How well do first-principles methods describe C10H10Cl2N2 (P-1)?

Volume
- calculated, r²SCAN+rVV10: 10.58 Å³/atom
- lab: 11.38 Å³/atom (297 K, diffraction)